Computed values

tetragonal Al1 Pd14 Si1 (P4/mmm, #123)
functional: r2SCAN meta-GGA
formation energy: -0.27 eV/atom

monoclinic Sb1 Se4 Te1 (P2/m, #10)
functional: r2SCAN+rVV10
crystallographic density Dx: 5.79 g/cm3
cohesive energy of the solid: 2.77 eV/atom
total density of states (TDOS) at EF: 0.38 per eV per atom

trigonal Mn1 S6 Ti2 (P-3m1, #164)
functional: HSE06 hybrid DFT
volume per atom: 21.9 Å^3/atom

monoclinic Al3 Ho2 Si2(311) slab (C2/m, #12)
functional: r2SCAN meta-GGA
surface energy per unit area: 1.19 J m⁻²

Sr3GeO (Pnma)
functional: HSE06 hybrid DFT
volume per atom: 25.8 Å^3/atom
measured: volume 25.73 Å³/atom (diffraction)

monoclinic vanadium sesquioxide
functional: derived from displacements and Berry phases for the dielectric response (r2SCAN+U)
lowest polar transverse optical phonon frequency ωTO: 334 cm⁻¹

tetragonal Ga1 P1 Pt5(001) slab (P4/mmm, #123)
functional: r2SCAN meta-GGA
work function: 5.62 eV

hexagonal Ca1 Pd5 (P6/mmm, #191)
functional: r2SCAN meta-GGA
formation energy: -0.37 eV/atom

YFe5B2 (Immm), (013) surface
functional: r2SCAN meta-GGA
work function: 3.86 eV

CuInSeS (I212121)
functional: r2SCAN meta-GGA
formation energy: -0.59 eV/atom

monoclinic gallium niobate (C2/m, #12)
functional: DD-RSH-CAM with spin-orbit coupling
calculated DD-RSH-CAM Eg(min. direct) − Eg(fundamental): 0.27 eV

orthorhombic Hf1 O3 Rb2 (Cmcm, #63), gap: HSE06, wavelength: 589, thickness: 500
functional: r2SCAN with independent particles and HSE06's gap, where absorption reaches 1 per μm
remark: 0.59 eV above the gap
photon energy at which the absorption coefficient reaches 1 μm⁻¹: 5.69 eV

orthorhombic Co1 Fe1 Mg1 (Imma, #74)
functional: r2SCAN meta-GGA
net spin moment: 1.39 Bohr magnetons per atom

orthorhombic As1 O5 P1(021) slab (P212121, #19)
functional: r2SCAN meta-GGA
remark: perhaps lowered by a distortion
surface energy per unit area: 1.14 J m⁻²

α-copper(II) orthovanadate (P-1, #2)
functional: r2SCAN+U
lowest optical phonon frequency: 64 cm⁻¹

γ-dicalcium silicate (Pnma, #62), temperature: 300
functional: Boltzmann equation in the hybrid HSE06
average lattice thermal conductivity at 300 K from the Boltzmann transport equation (HSE06): 6.90 W/m-K
lattice contribution to the thermal conductivity at 300 K, minimized over direction (Boltzmann equation, HSE06 hybrid functional): 4.99 W/m-K
ratio of maximum to minimum directional lattice thermal conductivity at 300 K from the Boltzmann transport equation with HSE06: 1.66
mean ratio of phonon linewidth to phonon frequency at 300 K from the Boltzmann equation with HSE06 force constants: 1.48 %
ratio of coherences' conductivity κC to total lattice thermal conductivity at 300 K (Boltzmann equation, HSE06): 6.00 %

orthorhombic In3 Sc7 (Cmmm, #65), wavelength: 633, thickness: 10
functional: r2SCAN+rVV10
minimum plasma energy over polarizations: 1.00 eV
ratio of the second-largest to the largest principal plasma energy: 0.59
R(633 nm): 58 %
plasmonic FOM (−Re ε/Im ε) at 633 nm: 0.41
lightness L*: 76
CIE a*: 3

alpha-manganese molybdate, gap: own, wavelength: 589, thickness: 30
functional: r2SCAN+U with independent particles and r2SCAN+U's gap
spread of the absorption onset energy E_onset between polarisations: 0.22 eV
abs. coeff. (589 nm): 0.00 per μm
maximum theoretical power conversion efficiency (PCE) of a solar absorber layer 30 nm thick: 2.91 %
electronic contribution to the relative permittivity at the independent-particle level: 4.63

orthorhombic Ir1 Sc3 Si3(101) slab (Pnma, #62)
functional: r2SCAN meta-GGA
work function: 3.62 eV

Ca2Zn3Al6 (P-62m)
functional: r2SCAN meta-GGA
volume per atom: 19.6 Å^3/atom

zinc-blende beryllium oxide, temperature: 300, mass of: Be, mass: 24.3
functional: Boltzmann equation in the hybrid HSE06, with Be's mass set to 24.3
direction-averaged lattice thermal conductivity κ_lat at 300 K from the HSE06 phonon BTE with one element's atomic mass altered: 167.99 W/m-K
κL along the highest-κL direction with one element's mass modified (BTE, HSE06, 300 K): 167.99 W/m-K
phonon thermal conductivity κph in the lowest-κ direction at 300 K, from the Boltzmann equation with the HSE06 hybrid functional and a modified mass for one element: 167.99 W/m-K
phonon thermal conductivity anisotropy (highest/lowest direction) at 300 K from the Boltzmann equation in HSE06, with mass substitution on one element: 1.00
HSE06-BTE mean phonon thermal conductivity κph at 300 K with no isotope disorder and the mass of one element substituted: 168.17 W/m-K
mean relative phonon linewidth at 300 K (BTE, HSE06, one element's mass changed): 0.30 %

Ho2Pt2O7 pyrochlore
functional: r2SCAN meta-GGA
bulk modulus B: 219 GPa

hexagonal Au1 C3 Ta2 V2 (P63/mmc, #194)
functional: r2SCAN meta-GGA
calculated energy gap: 0.00 eV

beta-B2O3 (Cmc21)
functional: HSE06 hybrid DFT
calculated Eg (direct): 10.89 eV